According to LDA, SnGe2SiO8 (C2/m) has an a-axis lattice constant of 8.699 angstrom, a lattice parameter b of 5.823 angstrom, a lattice constant c of 4.439 angstrom, a mass per unit volume of 6.205 g/cm3, a mean nearest-neighbour distance of 1.829 angstrom and a lattice parameter β (conventional cell) of 90.97 °.
According to PBE, shandite-type Ni3Pb2Se2 ((10-10)-plane biaxial strain: +0.75%) has a calculated bandgap energy of 0.00 eV.
According to LDA, RuCoNi2Al4 (R-3m) ((0001)-plane biaxial strain: +0.8%) has a mean density of states in a window of roughly ±0.2 eV centred on E_F of 0.680 states/eV per atom and a largest single-site spin moment (m_max) of 0.001 Bohr magnetons.
According to PBEsol, Pd2GeSi (Pmn21) has a mean density of states in a window of roughly ±0.2 eV centred on E_F of 0.245 states/eV per atom.
According to PBEsol, ScAlN2 (R3m) has a lowest optical phonon frequency at Γ (imaginary shown as negative) of 161.8 cm⁻¹, a one-third of the trace of the high-frequency dielectric tensor of 6.007, a mean long-wavelength refractive index of 2.451 and a birefringence (n_e − n_o) of -0.055.
According to WC, WMo2GeSi5 (Cm) (uniaxial strain ε = -2.4% along [010]) has a mean density of states in a window of roughly ±0.2 eV centred on E_F of 0.099 states/eV per atom.
According to vdW-DF-cx, K3LaBr6 (Fm-3m) has a mean atomic volume of 42.4 Å^3/atom.
At the optB86b-vdW level, Ga4As3N (P-43m) shows a mean atomic volume of 19.8 Å^3/atom.
At the PBEsol level, MgZnO2 (C2) (uniaxial strain ε = +0.75% along [010]) shows a strain energy of 0.096 meV/atom and a σ_uniaxial (tensile > 0) of 0.421 GPa.
At the PBEsol level, hcp thulium (uniaxial strain ε = -2% along [11-20]) shows a calculated bandgap energy of 0.00 eV. In experiments on unstrained Tm (P63/mmc), the band gap is 0 eV (a metal, no gap).
At the PBE level, S (P3121) (remark: doubtful: it relaxed to a cell whose proportions differ from the given one's by over 8%; without LO-TO splitting) shows a highest Γ-point phonon frequency of 484 cm⁻¹. As measured, S (Fddd) has a highest zone-centre phonon of 476.8 cm⁻¹ (vibrational spectroscopy below 20 K).
At the PBE level, Sc2In2AlN5 (C2/m) (-0.75% uniaxial strain along [010]) shows an electron band mass of 0.51 m_e.